{"compound": "dolomite-type BaB2TiO6", "space_group": "R-3", "method": "GGA-PBEsol", "a-axis length [angstrom]": 5.036, "unit-cell parameter c [angstrom]": 16.34, "calculated density [g cm⁻³]": 4.203, "avg. NN distance rNN [angstrom]": 1.572, "measured": "a = 5.026, c = 16.397 Å (single crystal, single-crystal X-ray diffraction)"}